* ZrSn2S5Se [P3m1]: MACE-MPA-0+D3(BJ) (machine-learned potential) volume per atom 22 Å³/atom
* zinc-blende CdSe, uniaxially strained by +3% along [110]: PBEsol volume per atom 28 Å³/atom; vs experiment: unstrained CdSe (P63mc): volume = 28.05 Å³/atom (diffraction)
* MoGe [Pm-3m], on the lattice of MoSi: r2SCAN N(E) within ~0.2 eV of EF 1.118 states/eV per atom
* ZnSiN2 [R3m, rhombohedral], -1% isotropic strain within the (10-10) plane: BLYP+D3(BJ) calculated E_gap 0.9 eV